First-principles data

Within SCAN, ordered Ga0.125Al0.875As (Pmm2) (remark: doubtful: it includes the strain energy of another functional's geometry) is found to have a ΔE_f of -0.6 eV atom⁻¹.
CuAl2S3I (Cm) was studied in HSE06, where its shortest center-to-vertex distance in the I coordination polyhedron equals 2.506 Å and its longest center-to-vertex distance in the I coordination polyhedron equals 2.672 Å.
Within HSE06, Mg2HgZnS4 (I-42m) (sheared by +2.25% between the [100] and [001] axes) is found to have a calculated bandgap of 2.8 eV.
ordered PbS0.75Te0.25 (C2/m) ([100] axis strained uniaxially by +1.5%) was studied in HSE06, where its calculated bandgap equals 0.9 eV.
Within PET-OMat-S (machine-learned potential), Pb4MgS2Se3 (R-3m) is found to have an elastic stiffness c44 of 35.51 GPa, a Poisson's ratio (Voigt–Reuss–Hill average) of 0.294, a speed of sound (longitudinal, polycrystalline) of 3.397 km s⁻¹, an isotropic aggregate V_S of 1.836 km s⁻¹ and an elastic-constant Debye temperature T_D of 203.5 K.
Nb6AgHg3 (Amm2) was studied in r2SCAN, where its unit cell dimension a equals 4.812 Å, its length of lattice vector b equals 4.812 Å, its unit-cell edge length c equals 16.22 Å, its theoretical density equals 11.20 g cm⁻³ and its mean nearest-neighbour distance equals 2.858 Å.
Ba2TiSnO6 (P4/mmm) (sheared by +5.4% between the [001] and [110] axes) was studied in PBEsol+U (remark: doubtful), where its harmonic mean of the directional hole effective masses equals 1.103 m0.
SrY2Cl8 (P4/mmm) was studied in SevenNet-l3i5 (machine-learned potential), where its Voigt–Reuss–Hill shear modulus equals 15.67 GPa, its VRH-averaged elastic modulus E equals 41.02 GPa, its elastic stiffness c11 equals 91.91 GPa, its elastic stiffness c12 equals 20.60 GPa, its elastic stiffness c13 equals 13.45 GPa and its elastic stiffness c33 equals 54.53 GPa.
Within PET-OMat-S (machine-learned potential), NiAuPd3In (P-6m2) (remark: without LO-TO splitting) is found to have a maximum zone-center phonon frequency (no LO-TO splitting) of 207 cm^-1.
Ga4AlAs3Sb2 (Imm2) ((100) in-plane biaxial strain of -0.75%) was studied in r2SCAN, where its average volume per atom equals 25 Å3/atom.
AuMnS2 (P2/c) was studied in PBEsol, where its lowest zone-center optical phonon frequency (negative if imaginary) equals 53.52 cm^-1.
Within RPA@r2SCAN, ordered Sr0.5Ca0.5Se2 (Cmmm) (remark: doubtful: it includes the strain energy of another functional's geometry) is found to have a relative energy E_rel (reference: C2/m ordering) of 17.77 meV per atom.
Hf2RuAl3 (P6_3/mmc) was studied in HSE06, where its ΔE_f equals -0.7 eV atom⁻¹.
RbIBr2 (rubidium dibromoiodide) (R-3m) ([0001] axis strained uniaxially by +2.4%) was studied in PBEsol, where its harmonic mean of the directional hole effective masses equals 1.939 m0, its energy relative to the unstrained structure equals 0.768 meV per atom and its uniaxial tensile stress (negative in compression) equals 0.196 GPa.
Within HSE06, Al5N3PAs (R3m) (5 GPa) is found to have a DOS within ~0.2 eV of E_F of 0.076 states/eV per atom.
VNiSi (Pnma) (+1.5% shear strain between [001] and [100]) was studied in PBEsol, where its calculated bandgap equals 0.0 eV.
Ti5SSe9 (P3m1) was studied in rVV10 (remark: without LO-TO splitting), where its maximum zone-center phonon frequency (no LO-TO splitting) equals 326 cm^-1.
BeCu2TiSe4 (I-42m) was studied in PET-OMAD-S (machine-learned potential), where its elastic stiffness c44 equals 20.82 GPa, its Poisson's ratio (Voigt–Reuss–Hill average) equals 0.394, its speed of sound (longitudinal, polycrystalline) equals 4.308 km s⁻¹, its isotropic aggregate V_S equals 1.801 km s⁻¹ and its elastic-constant Debye temperature T_D equals 223.5 K.
Within r2SCAN, CdAlAsTe (R3m) is found to have an average volume per atom of 28 Å3/atom.
MgPdRuGe2 (I-4m2) was studied in PBEsol+SOC, where its DOS within ~0.2 eV of E_F equals 0.451 states/eV per atom.
Within PBEsol, Cs2Tl3I2Br3 (C2/m) is found to have a harmonic mean of the directional hole effective masses of 0.778 m0.
Within PBEsol, Ti2MnFePt2Al2 (P-4m2) is found to have an average volume per atom of 13 Å3/atom.
Within PET-OMat-S (machine-learned potential), Pt3NiGe4 (Pm) is found to have an average volume per atom of 16 Å3/atom.
NbInF3 (Pm-3m) was studied in LDA (remark: doubtful: a missing or small moment may come from starting with too little spin, or none), where its DOS within ~0.4 eV of E_F equals 1.025 states/eV per atom.
B2 cadmium oxide (3 GPa) was studied in r2SCAN-L, where its average volume per atom equals 12 Å3/atom. In the lab, CdO (Fm-3m) at ambient pressure shows a volume of 12.94 Å³/atom (diffraction).
A15 V3Sn (Pm-3n) ((111) in-plane biaxial strain of -1.5%) was studied in CHGNet 0.3.0 (machine-learned potential), where its average volume per atom equals 15 Å3/atom. In the lab, unstrained V3Sn (Pm-3n) shows a volume of 15.23 Å³/atom (diffraction).
Within HSE06, In5AlP6 (Pm) (+0.75% biaxial strain in the (010) plane) is found to have an average volume per atom of 25 Å3/atom.
Within PET-OMat-S (machine-learned potential), Pt4Ge (P-1) is found to have a bulk modulus B_0 of 203 GPa.
Within r2SCAN, VNi5 (C2/m) is found to have a DOS within ~0.2 eV of E_F of 0.998 states/eV per atom.
GaAl5P5Sb (P3m1) was studied in PET-OMat-S (machine-learned potential), where its elastic stiffness c44 equals 37.16 GPa, its Poisson's ratio (Voigt–Reuss–Hill average) equals 0.262, its Vickers hardness predicted by an empirical model equals 6.159 GPa, its speed of sound (longitudinal, polycrystalline) equals 6.494 km s⁻¹, its isotropic aggregate V_S equals 3.687 km s⁻¹ and its elastic-constant Debye temperature T_D equals 434.2 K.
Mn2PtCu8 (C2/m) was studied in TM (remark: not the ground state), where its magnetic moment equals 0.7 μB per atom.
Within HSE06, Cu3IrIn8 (Pm-3m) (1.5 GPa) is found to have a calculated bandgap of 0.0 eV.